With r2SCAN meta-GGA, we obtain for TiSi3O8 (P2/m) (+1% biaxial strain in the (001) plane) an average volume per atom of 8.5 Å^3/atom.

With rVV10, we obtain for α-O (C2/m) (C2/c starting geometry) (remark: doubtful) an average nearest-neighbor distance of 1.228 Å, a lattice constant a of 4.134 Å, a unit-cell parameter b of 5.292 Å and a cell parameter along the c axis of 3.357 Å.

With MS-PBEl, we obtain for cubic Ba2NbMoO6 (barium niobium molybdenum oxide) (Fm-3m) (at 10 gigapascals) (remark: not the ground state; doubtful: the cell isn't fully relaxed) an average volume per atom of 13.0 Å^3/atom.

Calculations on orthorhombic Y3BiO7 (yttrium bismuth oxide) (Cmcm) with r2SCAN meta-GGA yield a CBM effective mass of 0.65 mₑ.

Calculations on LaCoIr (Imma) with BLYP yield a lowest zone-center optical phonon frequency (negative if imaginary) of 65.64 cm^-1.

Experimentally, InS (β, orthorhombic, Pnnm) at ambient pressure has a band gap of 2.07 eV (indirect). With HSE06+D3, we obtain for hexagonal InS (indium sulfide) (P6_3/mmc) (at 8 gigapascals) a computed Eg of 1.84 eV.

With M06-SX, we obtain for monoclinic Pt2 S2 Se4 Ti1 (Cm) (at the lattice parameters of ZrPt2S2Se4) a computed Eg of 1.36 eV.

With HLE16, we obtain for monoclinic Bi6 S2 Te7 (C2/m) a computed lowest direct bandgap of 0.869 eV.

With DFT (PBEsol), we obtain for cubic Ba2IrZnSe6 (barium iridium zinc selenide) (Fm-3m) a calculated density of 6.719 g/cm^3, an average nearest-neighbor distance of 2.689 Å, a lattice constant a of 9.982 Å and an avg. NN distance at the Se site (2 neighbors) of 2.495 Å.

With r2SCAN meta-GGA, we obtain for cubic RhAl intermetallic (P2_13) (at the lattice parameters of PdAl) a bulk modulus K of 156 GPa.

With HSE06 hybrid DFT, we obtain for monoclinic Cd1 Cu4 S8 Sn2 Zn1 (C2) ((001) in-plane biaxial strain of -1%) a computed Eg of 1.40 eV.

Calculations on rhombohedral Mg1 Pb1 S1 Se1 (R3m) (R3m ordering, 25% unlike pairs) with SevenNet-0 (machine-learned potential) yield an E_f of -0.89 eV/atom.

Calculations on YMnSb2 (P4/nmm) with r2SCAN meta-GGA yield a density of states N(E) averaged over approximately EF ± 0.2 eV of 0.655 states/eV per atom and a maximum site-projected spin moment of 3.962 μB.

With HSE06 hybrid DFT, we obtain for monoclinic Cr2 Cu2 S5 Sr2 Te1 (Pm) a net magnetic moment μ of 0.50 μB per atom.

In the lab, UPb (I41/amd) shows a volume of 27.57 Å³/atom (diffraction). With HSE06 hybrid DFT, we obtain for UPb (Pm-3m) an average volume per atom of 27.8 Å^3/atom.

With r²SCAN+rVV10, we obtain for tetragonal At2 Hg1 (I-42d) a CBM effective mass of 0.21 mₑ.

With PBEsol+D3(BJ), we obtain for KNaSrCaI6 (R3) (remark: doubtful: it includes the strain energy of another functional's geometry) an E_f of -2.00 eV/atom.

Calculations on tetragonal Fe2NiPt intermetallic (P4/mmm) with r2SCAN meta-GGA yield a longitudinal acoustic velocity (polycrystalline average) of 5.069 km/s, a speed of sound (shear waves, polycrystal) of 2.616 km/s and a Debye temperature (elastic) of 373.8 K.

Calculations on orthorhombic Pb4 S1 Se4 Sr1 (Immm) with DFT (PBEsol) yield an average volume per atom of 28.1 Å^3/atom.

Calculations on rhombohedral Ti3MoN4 (titanium molybdenum nitride) (R-3m) ((0001) in-plane biaxial strain of +3%) with DFT (PBEsol) yield a density of states N(E) averaged over approximately EF ± 0.2 eV of 0.496 states/eV per atom, a strain energy per atom of 24.70 meV atom⁻¹ and an avg. in-plane stress (+ = tension) of 13.99 GPa.

With DFT-LDA, we obtain for hexagonal CoNiPt2 intermetallic (P-6m2) (remark: doubtful: it includes the strain energy of another functional's geometry) an E_f of 0.01 eV/atom.

With N12, we obtain for orthorhombic CoPtSn8 intermetallic (C222) (remark: doubtful: it includes the strain energy of another functional's geometry) an E_f of -0.30 eV/atom.

Calculations on tetragonal NbIrCuAl intermetallic (P4_2/mmc) with SCAN yield a density of states N(E) averaged over approximately EF ± 0.2 eV of 0.454 states/eV per atom.

Calculations on cubic TaFe4Hg intermetallic (F-43m) (at the lattice parameters of TaFe4Zn) with MACE-MPA-0 (machine-learned potential) yield a bulk modulus K of 286 GPa.

Measurements on NpAs (Fm-3m) find a volume of 24.67 Å³/atom (diffraction). With DFT-LDA, we obtain for cubic NpAs (neptunium arsenide) (Fm-3m) an average volume per atom of 22.7 Å^3/atom.

Calculations on monoclinic Y2Cr2C3 (yttrium chromium carbide) (C2/m) with RPA@r²SCAN yield an E_f of -0.40 eV/atom.

Calculations on C2H4N2S2 (P21/c) (at 4 GPa) with HSE06+D3(BJ) yield a computed Eg of 3.12 eV.

With N12-SX, we obtain for monoclinic As1 Cl2 F1 O1 (P2_1/c) (at 4 gigapascals) a computed Eg of 4.86 eV.

With LDA (VWN), we obtain for rhombohedral Nb2Fe3Ni intermetallic (R-3m) (parallel spin alignment) a net magnetic moment μ of 0.42 μB per atom.

With DFT (PBEsol), we obtain for triclinic As1 Ge1 Sb3 Sn1 Zn2 (P1) (at 0.5 gigapascals) a lattice constant a of 6.055 Å, a unit-cell parameter b of 6.066 Å, a cell parameter along the c axis of 7.397 Å, a calculated density of 5.694 g/cm^3, an average nearest-neighbor distance of 2.531 Å and a shortest center-to-vertex distance in the Sb coordination polyhedron of 2.594 Å.

Calculations on orthorhombic SrZrSe3 (strontium zirconium selenide) (Pnma) (+0.5% strain applied along the [001] axis) with DFT (PBEsol) yield an average volume per atom of 25.0 Å^3/atom.

Calculations on monoclinic Ge4 S2 Se1 Sn4 Te5 (P2/m) ((001) in-plane biaxial strain of +3%) with r2SCAN meta-GGA yield a computed Eg of 0.00 eV.